Simulation summary

| crystal | space group | case | measured | theory | volume per atom [Å3/atom] |
|---|---|---|---|---|---|
| half-Heusler niobium iron antimonide | - | - | - | DFT (PBE) | 17.6 |
| fcc rhodium | - | at 3 GPa | Rh (Fm-3m) at ambient pressure: volume 13.75 Å³/atom (diffraction) | DFT-LDA | 13.1 |
| PbMg2SeTe2 | Imm2 | - | - | PET-OMAD-S (machine-learned potential) | 34.8 |
| Ta3SbO10 | Pm, monoclinic | -1.6% uniaxial strain along [100] | - | MACE-MPA-0 (machine-learned potential) | 16.9 |
| silica | C2, monoclinic | - | SiO2 (P3221): volume 12.56 Å³/atom (diffraction) | DFT (PBE) | 17.5 |
| BaSr2Ti3O9 | P4/mmm | -1.5% uniaxial strain along [110] | - | rigid-ion Morse (force field) | 12.2 |
| Y3Ru | Pnma, orthorhombic | -1% biaxial strain in the (001) plane | - | DFT (PBEsol) | 25.3 |
| Ba3ZrTi2O9 | P4mm, tetragonal | +1% biaxial strain in the (001) plane | - | SevenNet-l3i5 (machine-learned potential) | 14.1 |
| K3ScI6 | Fm-3m | - | - | SevenNet-0 (machine-learned potential) | 48.5 |
| Ru3Ir2Co | P-3m1, trigonal | - | - | DFT (PBEsol) | 13.2 |
| B1 lead telluride | - | -0.5% biaxial strain in the (110) plane | unstrained PbTe (Fm-3m): volume 33.90 Å³/atom (diffraction) | MACE-MPA-0 (machine-learned potential) | 35.2 |
| ordered InP0.5As0.5 | P-4m2, tetragonal | at 2 GPa | - | DFT (PBEsol) | 25.8 |
| TaRuC2 | P-6m2 | at 3 GPa | - | RPBE | 10.7 |
| NbW2C2N | P3m1, trigonal | +1% biaxial strain in the (0001) plane | - | DFT-LDA | 10.5 |
| A-type lutetium oxide | P-3m1, trigonal | - | Lu2O3 (I213): volume 14.02 Å³/atom (diffraction) | DFT (PBEsol) | 13.0 |
| PtNiAl3 | P3m1 | -1.6% uniaxial strain along [1-100] | - | MACE-MPA-0 (machine-learned potential) | 15.0 |
| GaAl5N4As2 | P3m1, trigonal | +3% biaxial strain in the (0001) plane | - | PET-OMAD-S (machine-learned potential) | 14.5 |
| wurtzite aluminum arsenide | P63mc, hexagonal | -3% biaxial strain in the (10-10) plane | unstrained AlAs (F-43m): volume 22.67 Å³/atom (diffraction) | GFN1-xTB (tight binding) | 21.0 |
| Li3In | Pm-3m, cubic | - | - | DFT (PBE) | 19.0 |
| Bi2TiAlO6 | P4/mmm | - | - | DFT (r2SCAN) | 11.5 |
| NaLiNbS2 | P3m1 | - | - | PBE+D3(BJ) | 18.5 |
| γ-triphosphorus pentanitride | - | at 2 GPa | P3N5 (Imm2) at ambient pressure: volume 9.25 Å³/atom (diffraction) | DFT (PBEsol) | 9.2 |
| Sn2GeSiO8 | P2/m | +4.5% biaxial strain in the (001) plane | - | revPBE+D3(BJ) | 11.0 |
| HfCo6Ge4Si2 | P-6m2, hexagonal | - | - | AM05 | 12.3 |
| 4H-Ag | P63/mmc | - | volume 18.04 Å³/atom (diffraction) | r2SCAN+rVV10 | 17.0 |
| CeRu2Si2 | I4/mmm, tetragonal | -1% biaxial strain in the (001) plane | unstrained CeRu2Si2 (I4/mmm): volume 17.15 Å³/atom (diffraction) | DFT (r2SCAN) | 16.7 |
| Al2GeSiO7 | Cm, monoclinic | - | - | DFT (PBEsol) | 10.5 |
| silicon-XII | - | -2% biaxial strain in the (0001) plane | unstrained Si (Fd-3m): volume 20.02 Å³/atom (298 K, diffraction) | SCC-DFTB (tight binding) | 17.7 |
| dimolybdenum carbide | Pbcn, orthorhombic | - | - | DFT (r2SCAN) | 12.4 |
| lithium sulfide | P63/mmc, hexagonal | - | Li2S (Fm-3m): volume 15.62 Å³/atom (diffraction) | DFT (PBE) | 14.2 |
| TaNbAs2P2 | Cm | - | - | SevenNet-0 (machine-learned potential) | 17.5 |
| zinc-blende CdTe | F-43m | - | volume 34.01 Å³/atom (diffraction) | PET-OMat-S (machine-learned potential) | 36.4 |